GaAlB2Sb4 (No. 25) by PET-MAD-S 1.6 (machine-learned potential) (remark: doubtful: it includes the strain energy of another functional's geometry) => energy of formation 0.7 eV per atom
LaBiSc2O6 (R32) by MACE-MPA-0 (machine-learned potential) => lowest optical phonon at the zone centre (negative if imaginary) -112.3 cm⁻¹
MgCdHF3 (Cmcm), at 9 GPa by PET-OMat-S (machine-learned potential) => volume 12 Å³ per atom
B2 CoFe (Pm-3m) by DFT (r2SCAN) => density of states within about 0.2 eV of the Fermi level 0.363 states/eV per atom, spin polarisation near the Fermi level -23.84 %, largest spin moment on one atom 3.044 μB [observed: ordered moment = 2.9 μB (for Fe, ordered alloy, neutron diffraction and magnetometer)]
TaNbRu2 (No. 123) by PET-OMat-S (machine-learned potential) => energy of formation -0.3 eV per atom
α-MnAs by DFT (PBEsol) => net moment 1.5 μB per atom [observed: saturation moment per atom = 1.7 μB (NiAs type, 0 K)]
Ge2ScGaTe5 (No. 156) by rev-vdW-DF2 => energy of formation -0.4 eV per atom
PtAsF, atomically thin sheet by DFT (r2SCAN) => lowest optical phonon at the zone centre (negative if imaginary) 180.8 cm⁻¹
high quartz (SiO2), uniaxial strain ε = -0.5% along [0001] by DFT (r2SCAN) => mean electron mass 0.52 electron masses [observed: SiO2 (amorphous): electron mass = 0.5 m_e (film, tunnelling effective mass, thermally grown thin oxide, Fowler-Nordheim tunnelling)]
NaBrF (I4/mmm) by DFT (LDA) => hole mass (harmonic mean over directions) 1.002 m_e
Nd4FeHg (No. 216) by DFT (PBE) => energy of formation -0.1 eV per atom
HfO2 (P42/nmc), -1.6% biaxial strain in the (001) plane by DFT (PBE) => volume 11 Å³ per atom [observed: unstrained HfO2 (P21/c): volume = 11.53 Å³/atom (diffraction)]